Simulation summary

- Mn2SeTe (P2/m): HSEsol maximum local spin moment 4.462 Bohr magnetons
- MoNb5C3N3 (P3m1), +0.75% (0001) biaxial strain: r²SCAN a-axis lattice constant 3.035 angstrom, length of lattice vector c 16.44 angstrom, mass density 8.085 g/cc, avg. NN distance rNN 2.193 angstrom, shortest center-to-vertex distance in the Nb coordination polyhedron 2.168 angstrom, first-shell Nb bond distance (max.) 2.316 angstrom
- In4Te2SeS (P3m1), +1% uniaxial strain parallel to [11-20]: HSE06 (remark: doubtful: the step to a band edge, which was taken from another method's bands, may not hold here) theoretical Eg^dir 0.493 eV
- Al2GaF9 (P4/mmm), ε = -1.5% along [110], all other strain components zero: PBEsol avg. NN distance rNN 1.825 angstrom, shortest center-to-vertex distance in the Ga coordination polyhedron 1.841 angstrom, first-shell Ga bond distance (max.) 1.925 angstrom
- cubic LaAlO3 (Pm-3m), +2.4% biaxial strain in the (001) plane, other dimensions held: PBEsol effective mass of electrons 0.53 mₑ
- AuPt (P-6m2), +0.5% uniaxial strain parallel to [0001]: PBEsol density of electronic states g(E) within roughly 0.2 eV on either side of the Fermi level 0.511 states/eV per atom, ⟨vF⟩ 7.239 10⁵ m/s, strain energy 0.343 meV atom⁻¹, uniaxial normal stress (compression negative) 1.066 GPa
- cubic tin(II) telluride: LDA volume 31 Å³ per atom; vs experiment: volume = 31.11 Å³/atom (diffraction)
- NbTaTi2Se8 (C2/m): SevenNet-0 (machine-learned potential) (remark: without LO-TO splitting) top zone-centre optical mode 274 cm^-1